First-principles data

As measured, bulk CoGe (P213) has a band gap of 0 eV (metallic, no gap). According to HISS, the (001) surface of CoGe (Pnma) (12.1 Å film) has a theoretical band gap Eg of 0.00 eV. According to GGA-PBEsol, an As dopant on a Sn site (AsSn) (site 2 of 2) in Ru4 Sc1 Sn3 (I4/mmm, no. 139) (1/12 substitution) has a density of states within about 0.4 eV of the Fermi energy of 0.283 states/eV per atom.